HSE06 predicts that B substituting for Sn (site 1 of 2) in SnS2 (space group R-3m) (1 in 12) has a calculated widest DOS gap near the Fermi level EF of 1.296 eV, a calculated occupied-unoccupied gap of 1.296 eV, a net spin magnetisation per cell of 1 μB and a maximum local spin moment of 0.400 μB. As measured, undoped SnS2 (CdI2 type, P-3m1) has a band gap of 2.22 eV (single crystal, 300 K, indirect, allowed transitions, optical absorption). PBEsol predicts that K2NaAu3C6 (space group C2/m, monoclinic) has a ⟨ε∞⟩ of 4.470 and a directionally averaged long-wavelength refractive index of 2.114. r²SCAN+D3(BJ) gives a neutral palladium antisite on the silicon site (Pd_Si) in Pd8Si2S (space group P-1, triclinic) (33-atom cell) a density of states N(E) averaged over approximately EF ± 0.4 eV of 0.461 states/eV per atom. optPBE-vdW gives Zr4CuC2N (space group R-3m, rhombohedral) a density of states N(E) averaged over approximately EF ± 0.4 eV of 0.522 states/eV per atom. r²SCAN predicts that Mn substituting for Cu in 2H-YCuO2 (space group P63/mmc) (1 in 8) has a calculated widest DOS gap near the Fermi level EF of 0.951 eV and a calculated occupied-unoccupied gap of 0.682 eV. Experiment gives undoped YCuO2 (phase not stated) an optical gap of 3.5 eV. vdW-DF-cx predicts that the (100) surface of PdAu4Ag3 (space group I4/mmm, tetragonal) (4.0 Å film) has a density of states N(E) averaged over approximately EF ± 0.2 eV of 0.244 states/eV per atom. PBEsol gives a thin (110)-oriented layer of Sr3CaZn2 (about 8 Å thick) a vacuum work function of 2.79 eV. AM05 gives As substituting for O (6-fold site) in Cs2CaCd2O4 (space group C2/m) (1 in 12) a calculated occupied-unoccupied gap of 0.058 eV. PBEsol gives a zirconium substitutional on tantalum (Zr_Ta) in TaNbRu4Co2 (space group Pmm2, orthorhombic) (1 in 4) a density of states N(E) averaged over approximately EF ± 0.4 eV of 1.147 states/eV per atom. r²SCAN predicts that an iron substitutional on aluminum (Fe_Al) in HfZrInAl (space group P4mm, tetragonal) (1 in 8) has a density of states N(E) averaged over approximately EF ± 0.4 eV of 0.662 states/eV per atom, a spin polarization near EF of 7.24 % and a maximum local spin moment of 2.582 μB. SOGGA predicts that the (101) surface of Nb5Ir4Pd (space group P4/mmm) (8.4 Å film) has a density of states N(E) averaged over approximately EF ± 0.2 eV of 0.873 states/eV per atom. r²SCAN+SOC gives Ta3Nb3W2C4 (space group P3m1) a density of states N(E) averaged over approximately EF ± 0.4 eV of 0.344 states/eV per atom. PBEsol gives an iodine substitutional on tellurium (I_Te) in Hg3STe2 (space group C2, monoclinic) (1 in 8) an energy of substitution of -0.01 eV. HSE06 gives the (100) surface of TaRhNiCu (space group I-4m2, tetragonal) (5.7 Å film) (remark: doubtful: it includes the strain energy of another functional's geometry) a specific surface energy of 2.66 J/m². PBEsol predicts that Cl substituting for F in SrMoF6 (space group Fm-3m) (1 in 24) has a density of states N(E) averaged over approximately EF ± 0.4 eV of 0.499 states/eV per atom, a spin polarization near EF of 99.97 %, a net spin magnetisation per cell of 8 μB and a maximum local spin moment of 1.244 μB. DD-r²SCANH predicts that a neutral Hf interstitial in Li2CaHfF8 (space group I-4) (24-atom cell) has a calculated widest DOS gap near the Fermi level EF of 5.653 eV, a calculated occupied-unoccupied gap of 4.268 eV, a net spin magnetisation per cell of 2 μB and a maximum local spin moment of 0.263 μB. PBEsol gives the (010) surface of Pb4SnS4Se (space group Cm) (6.3 Å film) an E_vac − E_VBM of 4.13 eV. r²SCAN+D3(BJ) predicts that a lithium substitutional on vanadium (Li_V) in tetragonal zircon BiVO4 (space group I41/amd, tetragonal) (25% Li) has a calculated widest DOS gap near the Fermi level EF of 0.787 eV and a calculated occupied-unoccupied gap of 0.787 eV. PBEsol predicts that a palladium substitutional on rhodium (Pd_Rh) in Mg3TiRh4 (space group P4/mmm, tetragonal) (1 in 16) has an energy of substitution of -0.40 eV. r²SCAN gives a neutral Ni vacancy (site 1 of 4) in Sc3Ni8In (space group P3m1) (36-atom cell) a density of states N(E) averaged over approximately EF ± 0.4 eV of 0.780 states/eV per atom. r²SCAN+rVV10 gives a hafnium substitutional on titanium (Hf_Ti) (site 1 of 2) in ZrTi2NbN4 (space group P4mm, tetragonal) (1 in 8) a density of states N(E) averaged over approximately EF ± 0.4 eV of 0.418 states/eV per atom. r²SCAN+SOC gives a zinc substitutional on gallium (Zn_Ga) in In3GaBi4 (space group P-43m, cubic) (1 in 4) an energy of substitution of 0.02 eV. HSE06 predicts that the (110) surface of Y2CoAl (space group P4/mmm) (4.8 Å film) (remark: doubtful: it includes the strain energy of another functional's geometry) has a specific surface energy of 1.41 J/m². HSE06 gives IrAsTe (space group P213, cubic) an E_form of -0.67 eV atom⁻¹. r²SCAN+D3(BJ) predicts that the (110) surface of V2MoSi (space group Ama2, orthorhombic) (7.7 Å film) (remark: doubtful: it includes the strain energy of another functional's geometry) has a specific surface energy of 3.37 J/m². mBJ gives an indium substitutional on zinc (In_Zn) in MgZn2O3 (space group I4/mmm, tetragonal) (1 in 10) a calculated widest DOS gap near the Fermi level EF of 2.897 eV and a calculated occupied-unoccupied gap of 0.000 eV. In the lab, MgZn2O3 (alloy, P63mc) shows a band gap of 3.99 eV (film, optical transmission). PET-OMat-S (machine-learned potential) predicts that Y3Ir (space group Pnma, orthorhombic) has an average volume per atom of 27.0 Å³/atom. PBEsol predicts that the (100) surface of GaAl2BN4 (space group I-4, tetragonal) (10.6 Å film) (remark: doubtful: a missing or small moment may come from starting with too little spin, or none) has an E_vac − E_VBM of 5.88 eV. HISS gives the (100) surface of RhCu5 (space group Cmmm) (7.3 Å film) a calculated bandgap energy of 0.00 eV. PET-OMAD-S (machine-learned potential) predicts that a zinc substitutional on aluminum (Zn_Al) in Ag2CuAl (space group P4mm, tetragonal) (1 in 8) (remark: doubtful: it relaxed to a cell whose proportions differ from the given one's by over 8%) has an energy of substitution of 0.20 eV. HSE06 predicts that a thin (100)-oriented layer of CaPdAgSi2 (about 10 Å thick) has a vacuum work function of 4.12 eV. HSE06 predicts that the (010) surface of KBa2BiO5 (space group Immm, orthorhombic) (12.9 Å film) has an average nearest-neighbor distance ⟨dNN⟩ of 2.251 Å, a distance between the top and bottom atomic planes of the slab of 12.01 Å and a minimum interatomic distance of 2.063 Å.